DFT results

In experiments on bulk Ta2O5 (Amm2), the band gap is 4.0 eV (powder, diffuse reflectance). At the PBE0@PBE level, the (010) surface plane of tantala (No. 59) (19.7 Å thick layer) shows a calculated lowest direct band-gap energy E_dir of 4.499 eV.
At the HSE06@PBE level, the (001) surface plane of ZnMg2O3 (No. 71) (4.5 Å thick layer) shows a calculated lowest direct band-gap energy E_dir of 2.015 eV.
Measurements on bulk Nb2O5 (orthorhombic, Pbam) find a band gap of 3.5 eV. According to HSE06@PBE, the (110) surface plane of R-niobium(V) oxide (7.3 Å thick layer) has a calculated lowest direct band-gap energy E_dir of 5.175 eV.
At the DFT (LDA) level, MgCdZn3S5 (R3m) shows a calculated lowest direct band-gap energy E_dir of 1.592 eV.
At the HSE06@PBE level, Si3Ge2Sn (No. 156) shows a calculated lowest direct band-gap energy E_dir of 0.803 eV.
According to DFT-PBEsol, the (100) surface plane of GaBaLiP2 (No. 119) (4.0 Å thick layer) has a calculated lowest direct band-gap energy E_dir of 0.898 eV.
According to r²SCAN+D3(BJ), InGaS2 (R3m) has a calculated lowest direct band-gap energy E_dir of 1.361 eV.
At the DFT-PBE level, the (010) surface plane of ordered Hf0.5Zr0.5O2 (No. 7) (10.5 Å thick layer) (remark: doubtful: the cells may differ in a second way, such as a distortion that only some of them made, so their differences needn't come from the stated change) shows a calculated lowest direct band-gap energy E_dir of 3.994 eV.